First-principles data

[r²SCAN] MgZnSi2As4 [I-4]: theoretical direct band gap = 1.49 eV
[r²SCAN] Sc2IrO6 [P321]: D_calc = 5.97 g/cm3, energy above the convex hull of competing phases = 25 meV atom⁻¹, energy of cohesion = 6.02 eV atom⁻¹
[r²SCAN+rVV10] Al2SnCl8 [C2/c]: formation energy = -1.7 eV atom⁻¹
[r²SCAN] TaMn₃ [P3m1], (101̄0) surface: surface formation energy = 2.3 J m⁻²
[r²SCAN] Mg₁₄AlBi [P6̄m2]: formation energy = 0.0 eV atom⁻¹
[r²SCAN] Mn₃Ir [P6₃/mmc]: largest site-resolved magnetic moment = 3.75 μB, saturation magnetic polarisation J_s = 0.83 T, absolute value of the spin polarization at E_F = 33 %, energy advantage of parallel spin alignment over the best alternative arrangement = -333 meV per magnetic atom [observed: Mn3Ir (L12 (AuCu3 type), Pm-3m): ordered moment 2.6 μB (for Mn)]
[r²SCAN+U+rVV10] MnNbOF₅·4H₂O [P2₁]: formation energy = -1.9 eV atom⁻¹
[r²SCAN] Cu₂V₂O₇ [Fdd2]: theoretical direct band gap = 1.43 eV
[r²SCAN+rVV10] Sb₂Se₅ [Fdd2]: volume per atom = 29 Å³ per atom
[r²SCAN+rVV10] Mg₂CdTe₃ [Cc], (0 1 0) surface: VBM depth below vacuum = 6.0 eV
[G0W0 from HSE06] wurtzite GaAs: minimum direct energy gap E_g from HSE06-based G₀W₀ = 1.64 eV, E_g^dir − E_g (HSE06+G0W0) = 0.00 eV [observed: GaAs (zincblende, F-43m): band gap 1.43 eV]
[r²SCAN] monoclinic Ga₂Se₃: volume per atom = 25 Å³ per atom [observed: volume 24.56 Å³/atom (diffraction)]